First-principles data

- YZn3Cu2 [Cmmm]: r²SCAN (remark: without LO-TO splitting) top optical phonon 252 cm-1
- Gd2AsO2 [I4/mmm, No. 139]: SevenNet-l3i5 (machine-learned potential) volume 19.0 Å³/atom
- Rb2Cs2OBr2 [I4/mmm, No. 139]: HSE volume 41.7 Å³/atom
- Gd3ScO [Pm-3m, No. 221]: GGA-PBEsol (remark: not the ground state; without LO-TO splitting) top optical phonon 321 cm-1
- FrK3Br4 [Cmmm, No. 65]: rMGGAC computed smallest direct gap 5.468 eV
- RbSrMg4 [F-43m]: r²SCAN Drude plasma energy (mean over directions) 4.150 eV, resistivity times mean free path, ρλ (mean over directions) 16.32 10⁻¹⁶ Ω m²
- CrCu5 [Cmmm, No. 65]: HSE density of states within about 0.4 eV of the Fermi level 0.233 states/eV per atom, largest spin moment on one atom 3.895 μB
- SrMg2As2 [I4/mmm, No. 139]: PET-MAD-S 1.6 (machine-learned potential) volume 24.4 Å³/atom
- NbTa2W3 [Amm2]: r²SCAN electron-phonon coupling constant λ 0.439, electrons' mean free path at 300 K 9.756 nm
- TaRuIrCo [Pmmm, No. 47]: r²SCAN lattice constant a 3.769 Å, lattice constant b 3.802 Å, lattice constant c 3.855 Å, density 16.03 g/cm³, mean distance to the nearest neighbour 2.677 Å
- Mg3BN3 (magnesium boron nitride) [P4/mmm, No. 123]: PET-OMat-S (machine-learned potential) energy of formation -0.87 eV/atom
- orthorhombic zirconium molybdate, uniaxial [010] strain of +1%: optB88-vdW computed band gap 3.13 eV
- PbGaAlTe4 [P4/nbm, No. 125]: MACE-MPA-0 (machine-learned potential) volume 33.4 Å³/atom
- Ga3BiSeTe5 [Cm, No. 8]: LDA volume 29.1 Å³/atom
- CeIrPt [Imma, No. 74]: r²SCAN volume 18.5 Å³/atom
- NaAgAl2S4 [I-4, No. 82]: GGA-PBEsol mean electron mass 0.24 m_e
- BN (boron nitride) [Fmm2, No. 42], shear strain of +3.6% between the [001] and [010] directions: rVV10 lowest optical phonon at the zone centre (negative if imaginary) 750.4 cm⁻¹
- GeSn3Te3Se [Amm2, No. 38]: PET-OMAD-S (machine-learned potential) volume 28.9 Å³/atom
- vacancy-ordered double perovskite cesium zirconium bromide: DD-r²SCANH computed smallest direct gap 5.411 eV; vs experiment: Cs2ZrBr6 (Fm-3m): optical gap = 3.76 eV (nanostructure, UV-visible absorption onset)
- CsLiPtF6 [P312, No. 149]: HSE (remark: without LO-TO splitting) top optical phonon 607 cm-1
- B11 TiAg: OFR2 volume 16.8 Å³/atom; vs experiment: TiAg (P4/mmm): volume = 17.17 Å³/atom (diffraction)
- W3Mo3Ru2 [P-4m2, No. 115]: PET-OMat-S (machine-learned potential) bulk modulus 263 GPa
- MoPt2-type WPt2, biaxially strained by +3% in the (001) plane: OFR2 density of states within about 0.2 eV of the Fermi level 0.574 states/eV per atom, mean Fermi velocity 5.389 10⁵ m/s, energy relative to the unstrained cell 48.31 meV/atom, mean in-plane stress, positive in tension 16.36 GPa
- Sr2Ag8ZnHg [P-6m2, No. 187]: LDA energy of formation -0.21 eV/atom